First-principles data

Formula  Space group  System  Functional  Remark  Result  expt.
NaMoO3F  P21/m  (010) surface, 3.7 Å film  DFT-PBEsol  -  calculated band-gap energy 3.83 eV  -
ordered CrTeBr0.5I0.5  -  sheet  optPBE-vdW  doubtful  E_vac − E_F 5.57 eV  -
MgGa2Se2Te2  C2  -  PET-OMat-S+D3(BJ) (machine-learned potential)  -  K_0 35 GPa  -
Al1 As3 Ga1 In4 N3  Cm, #8  -  PET-OMAD-S (machine-learned potential)  -  volume 19.4 Å^3/atom  -
tetragonal SrTiO3  I4/mcm  Ce substituting for Sr, 1 in 8  hybrid DFT (HSE06)  doubtful: the moment doesn't fit the electron count, so bands are partly filled on this k-mesh  calculated widest gap in the density of states around E_F 1.848 eV; calculated gap between the highest occupied and lowest unoccupied levels 0.000 eV; total magnetic moment per cell 1.499 μ_B; maximum spin magnetic moment on a single atom 0.966 μ_B  undoped SrTiO3 (I4/mcm): band gap 3.2 eV (single crystal, 4.2 K, spectroscopic ellipsometry)
Sc2PdAg intermetallic  Fm-3m, #225  neutral Ag vacancy, 32-site supercell  LDA (VWN)  -  density of states within about 0.4 eV of the Fermi energy 0.917 states/eV per atom  -
BaY4In5 intermetallic  P4/mmm, #123  (110) slab, 8.0 Å thin film  DFT (r2SCAN)  -  ⟨d_NN⟩ 3.260 Å; film thickness t from the outermost nuclear positions 6.372 Å; shortest interatomic distance 3.169 Å  -
Zn2Cr3O8 (zinc chromium oxide)  C2/m, #12  (100) slab, 9.5 Å thin film  DFT (r2SCAN)  -  EA 5.43 eV  -
Hf4ZrS8Te2  -  neutral Zr-on-Hf antisite (5-fold site) in a sheet, 30-atom cell, from the pure elements  DFT (LDA)  doubtful: it includes the strain energy of another functional's geometry  formation energy -0.03 eV  -
Ba2Ga3Si (barium gallium silicide)  Fmmm, #69  In dopant on a Si site, sublattice concentration 1/4  hybrid DFT (HSE06)  -  substitution energy 0.31 eV  -
HfTaSnSe6 (hafnium tantalum tin selenide)  Cm, #8  sheet, number of layers: 1  optB88-vdW  -  density of states within about 0.2 eV of the Fermi energy 0.252 states/eV per atom  -
Ba2SnBi2 intermetallic  P4/mbm, #127  (100) slab, 21.0 Å thin film  DFT-PBEsol  -  calculated band-gap energy 0.00 eV  -
ordered BeSe0.25Te0.75  P-4m2, #115  S dopant on a Te site (site 1 of 2), sublattice concentration 1/24  hybrid DFT (HSE06)  -  calculated widest gap in the density of states around E_F 2.627 eV; calculated gap between the highest occupied and lowest unoccupied levels 2.627 eV  -
Nb3Te2  I4/mmm  sheet, 2 layers  r2SCAN+rVV10  doubtful  E_vac − E_F 3.87 eV  -
ordered Cs0.5Rb0.5PbBr3  P4/mmm, #123  -  DFT (r2SCAN)  -  electron band mass 0.22 m₀  -
Ba3LaS4  P2/c  -  DFT-PBEsol  -  density of states within about 0.4 eV of the Fermi energy 0.286 states/eV per atom  -
CsLaTe2 (cesium lanthanum telluride)  R-3m, #166  (11-20) slab, 11.7 Å thin film  hybrid DFT (HSE06)  -  EA 2.44 eV  -
B2 C1 La1  R-3m, #166  neutral antisite B on the C sublattice, 48-atom cell, μ_i = μ_i(pure element)  hybrid DFT (HSE06)  doubtful: it includes the strain energy of another functional's geometry  formation energy 0.74 eV  -
Ge5 Si7  P2, #3  Ga dopant on a Ge site (site 1 of 3), sublattice concentration 1/10  PET-OMat-S (machine-learned potential)  -  substitution energy 0.30 eV  -
half-Heusler ZrPdGe  F-43m  -  MACE-MPA-0+D3(BJ) (machine-learned potential)  -  polycrystalline longitudinal sound velocity 5.087 km s⁻¹; transverse acoustic velocity v_T in polycrystalline form 2.312 km s⁻¹; Debye temperature (elastic) 291.4 K  -
B1 H4 Na1  P42/nmc, #137  Ga dopant on a B site, sublattice concentration 1/8  DD-r2SCANH  -  calculated widest gap in the density of states around E_F 8.776 eV; calculated gap between the highest occupied and lowest unoccupied levels 8.776 eV  -
LaScIn intermetallic  P4/nmm, #129  (100) slab, 9.4 Å thin film  DFT (r2SCAN)  -  E_vac − E_F 2.95 eV  -
Ca2RhZn3 intermetallic  R-3m, #166  neutral Rh vacancy, 24-site supercell  DFT (r2SCAN)  -  average outward movement of the atoms coordinating the defect site 0.040 Å; largest displacement of a host atom 0.068 Å  -
HfRuCoAl intermetallic  F-43m, #216  Sn dopant on an Al site, sublattice concentration 1/8  rev-vdW-DF2  doubtful: it includes the strain energy of another functional's geometry  substitution energy 1.54 eV  -